Computed values

PbZnSSe [P4/mmm], under an applied pressure of 2 GPa | DFT (r2SCAN) | near-Fermi-level density of states (DOS, window half-width ≈ 0.2 eV): 0.183 states/eV per atom | mean carrier speed at the Fermi energy: 7.486 10⁵ m/s
Pb2HfSnO6 [I4mm], under an applied pressure of 2 GPa | AM05 | average electron effective mass: 0.31 mₑ
HfZrTi2Mo2N6 [Pm], -2% equibiaxial strain in (001) | PET-OMAD-S (machine-learned potential) | E_strained − E_unstrained: 9.538 meV/atom | average in-plane stress (tensile positive): -7.534 GPa
TaNbP2 [Imm2], Imm2 order with 17% unlike pairs | PET-OMat-S+D3(BJ) (machine-learned potential) | enthalpy of formation: -1.03 eV/atom
InGaO3 [R-3], -0.5% equibiaxial strain in (0001) | HSE06@PBE | calculated VBM–CBM gap: 3.34 eV; vs experimental value: unstrained InGaO3 (β-Ga2O3 type, C2/m): band gap = 3.3 eV (approximate)
VCd2Ge [P4/mmm] | DFT (r2SCAN) (remark: doubtful) | V/N: 18.5 Å^3/atom
Al2GaN3 [P3m1] | DFT (r2SCAN) | εs: 8.7
AuBi [P4/mmm] | DFT (r2SCAN) | near-Fermi-level density of states (DOS, window half-width ≈ 0.4 eV): 0.384 states/eV per atom
ZrTi4Nb3N8 [R3m], at 20 GPa | DFT (LDA) | V/N: 9.3 Å^3/atom
Co3Ir [Pmm2] | DFT-PBEsol (remark: doubtful) | near-Fermi-level density of states (DOS, window half-width ≈ 0.2 eV): 1.143 states/eV per atom | degree of spin polarisation around EF: -5.52 %
SnSi5C6 [C2], under an applied pressure of 20 GPa | DFT (LDA) | harmonic average of the effective mass of holes over crystal directions: 0.574 mₑ
HfZrS4 [C2/m], -0.5% equibiaxial strain in (100) | PET-OMat-S+D3(BJ) (machine-learned potential) | V/N: 21.5 Å^3/atom
BeZnS2 [P3m1] | DFT-PBE | enthalpy of formation: -0.87 eV/atom
ZrCr2N3 [I4/mmm] | DFT (r2SCAN) (remark: not the ground state) | V/N: 10.2 Å^3/atom
ScIn2AlN4 [P-42m] | HSE03 | calculated minimum vertical band gap: 2.343 eV
MnPdOSe [Pm], keeping the CrPdOSe lattice | DFT (LDA) | total magnetic moment per atom: 0.00 μB per atom
perovskite LaLuO3 | DFT-PBEsol | lattice parameter a: 5.981 Å | unit-cell parameter b: 8.329 Å | lattice parameter c: 5.784 Å | calculated density: 8.342 g cm⁻³ | mean NN distance: 2.229 Å
MgFeO3 [R-3] | DFT-PBEsol | total magnetic moment per atom: 0.40 μB per atom
PtSe [P6_3/mmc] | vdW-DF-cx (remark: doubtful) | mean carrier speed at the Fermi energy: 5.602 10⁵ m/s
delta′-NbN, uniaxial [0001] strain of +1% | DFT-PBE | V/N: 10.9 Å^3/atom; vs experimental value: unstrained NbN (P63/mmc): volume = 10.55 Å³/atom (diffraction)
HFeO2 [P-1], under an applied pressure of 6 GPa | PET-OMat-S (machine-learned potential) | V/N: 8.8 Å^3/atom; vs experimental value: HFeO2 (Cmc21) at ambient pressure: volume = 9.32 Å³/atom (diffraction)
Fe [Fm-3m] | DFT (LDA) (remark: doubtful) | near-Fermi-level density of states (DOS, window half-width ≈ 0.2 eV): 1.564 states/eV per atom | mean carrier speed at the Fermi energy: 3.860 10⁵ m/s | G_VRH: 205.8 GPa | Young's modulus E in the Hill approximation: 515.4 GPa | elastic tensor component C11: 517.2 GPa | elastic tensor component C12: 261.1 GPa; vs experimental value: Fe (α, Im-3m): shear modulus = 82 GPa (293 K), Young's modulus = 210 GPa (293 K)
PbTa2O6 [Pnma], uniaxial [001] strain of +0.8% | DFT-PBEsol | lattice parameter a: 11.03 Å | unit-cell parameter b: 7.636 Å | lattice parameter c: 5.711 Å | calculated density: 9.186 g cm⁻³ | mean NN distance: 2.013 Å | d_min(Pb–first shell): 2.551 Å
YAlN2 [R3m] | DFT-PBEsol | harmonic average of the effective mass of holes over crystal directions: 2.164 mₑ | elastic tensor component C11: 206.0 GPa | elastic tensor component C12: 86.83 GPa | elastic tensor component C13: 88.60 GPa | elastic tensor component C33: 310.9 GPa
Ge2OF5 [C2/m] | DFT-PBE | bulk modulus B0: 65 GPa
B1 NbC | optB88-vdW | V/N: 11.4 Å^3/atom; vs experimental value: volume = 11.16 Å³/atom (diffraction)
CaCu2Ge2 [I4/mmm] | DFT-PBE | near-Fermi-level density of states (DOS, window half-width ≈ 0.2 eV): 0.320 states/eV per atom
Ge2Si3 [R-3m] | PET-OMat-S (machine-learned potential) (remark: without LO-TO splitting) | highest-frequency Γ mode without LO–TO splitting: 479 1/cm
BaCaF4 [R-3m], -0.75% biaxial strain in the (11-20) plane | DFT-PBEsol | lattice parameter c: 19.81 Å | calculated density: 4.306 g cm⁻³ | mean NN distance: 2.391 Å | d_min(Ba–first shell): 2.591 Å | first-shell Ba bond distance (max.): 2.649 Å | out-of-plane strain normal to (11-20): 0.964 %
CdHgAsBr [R3m], uniaxially strained by -3.6% along [0001], zero transverse strain | DFT-PBEsol | E_strained − E_unstrained: 6.515 meV/atom | stress along the uniaxial loading direction (positive for tension): -1.866 GPa
W3MoO12 [P4] | DFT-PBE | lattice parameter a: 5.291 Å | lattice parameter c: 8.121 Å | calculated density: 6.131 g cm⁻³ | mean NN distance: 1.823 Å
Ag2AuSn [Pm] | MACE-MPA-0 (machine-learned potential) | lowest zone-centre optic mode frequency (negative when imaginary): 40.66 1/cm